With PET-OMat-S (machine-learned potential), we obtain for trigonal HgCd₂S₂Se (P3m1) (-1.6% (0001) biaxial strain) a ΔE vs. the undeformed cell of 3.916 meV/atom and a mean in-plane normal stress in the tension-positive convention of -1.423 GPa.
With PBEsol, we obtain for Fe5Pt3Ni2 (P4/mmm) (+0.75% uniaxial strain along [100]) a mean atomic volume of 12.6 Å³/atom.
Calculations on monoclinic PbSi₂N₄ (Cc) with PBE yield a harmonic mean of the directional hole effective masses of 1.231 m_0.
With r²SCAN, we obtain for monoclinic Mn₃Fe₃Ga₂ (C2/m) (+2.4% (010) biaxial strain) a calculated energy gap of 0.00 eV.
Calculations on monoclinic MnBiTe₃ (C2/m) ([001], [010] shear strain component = +3%) with rev-vdW-DF2 yield a magnetization M of 0.00 μB per atom.
With PBE, we obtain for hexagonal PbZrTe₃ (P6₃/mmc) a crystal density of 6.950 g/cc, a mean nearest-neighbour distance of 3.067 angstrom, a lattice constant a of 7.695 angstrom, a c-axis length of 6.348 angstrom and an avg. NN distance at the Pb site (12 neighbors) of 3.809 angstrom.
With PBE, we obtain for trigonal PbZnSSe (P3m1) an effective mass of electrons of 0.39 m_0.
Calculations on trigonal Hf₂Sn₂PtSe₁₀ (P3m1) with LDA yield a mean atomic volume of 23.1 Å³/atom.
With MACE-MPA-0 (machine-learned potential), we obtain for orthorhombic Sr₃ZrSn₂O₉ (Cmmm) a mean atomic volume of 14.2 Å³/atom.
Calculations on rhombohedral ScCu₃Se₃ (R-3) ((0001)-plane biaxial strain: +3%, cell clamped out of plane) with PBEsol yield a calculated minimum vertical band gap of 0.911 eV.
Calculations on Ti2S3Te (R-3m) with PBEsol yield a mean atomic volume of 20.3 Å³/atom.
Calculations on monoclinic CoNi₃Ge₂Si₂ (Pm) (-1.2% (001) biaxial strain) with PBEsol yield a calculated energy gap of 0.00 eV.
Calculations on In4TeSe2S (P3m1) with PBE+D3(BJ) (remark: without LO-TO splitting) yield a maximum zone-center phonon frequency (no LO-TO splitting) of 246 cm-1.
Calculations on cubic lead hafnate with PBE yield a calculated energy gap of 2.42 eV. As measured, PbHfO3 (perovskite, Pbam) has a band gap of 3.4 eV (optical measurement).
With PBE+D3(BJ), we obtain for 2H-tantalum disulfide a mean atomic volume of 18.5 Å³/atom. Measurements on it find a volume of 19.18 Å³/atom (diffraction).
Calculations on wurtzite gallium nitride with PW91 yield a mean atomic volume of 11.7 Å³/atom. Measurements on GaN (P63mc) find a volume of 11.52 Å³/atom (diffraction).
Calculations on orthorhombic Hf₂ZrNbN₄ (Cmmm) (uniaxial [001] strain of -1.5%) with PET-OMAD-S (machine-learned potential) yield a ΔE vs. the undeformed cell of 2.317 meV/atom and a stress along the uniaxial loading direction (positive for tension) of -4.521 GPa.
Calculations on orthorhombic InGa₂Al₂Sb₅ (Imm2) with PBEsol yield a mean atomic volume of 30.0 Å³/atom.
Calculations on tetragonal ScInN₂ (P4/mmm) (uniaxial [110] strain of -0.5%) with PET-MAD-S 1.6 (machine-learned potential) yield a mean atomic volume of 12.0 Å³/atom.
Calculations on monoclinic CdZn₅S₃Se₃ (Cm) (+1.5% (100) biaxial strain) with LDA yield a calculated energy gap of 1.06 eV.
Calculations on tetragonal K₃HI₂ (P4/mmm) (lattice fixed to that of Rb₃HI₂) with PET-OMat-S+D3(BJ) (machine-learned potential) (remark: without LO-TO splitting) yield a maximum zone-center phonon frequency (no LO-TO splitting) of 612 cm-1.
With LDA, we obtain for trigonal PbZnS₂ (P3m1) (remark: doubtful: it includes the strain energy of another functional's geometry) a formation energy of -0.57 eV atom⁻¹.
With PBEsol, we obtain for hexagonal Cu₃PSb (P-6m2) a calculated energy gap of 0.00 eV.
With MACE-MPA-0 (machine-learned potential), we obtain for monoclinic Be₃CdO₄ (Pm) a mean atomic volume of 9.9 Å³/atom.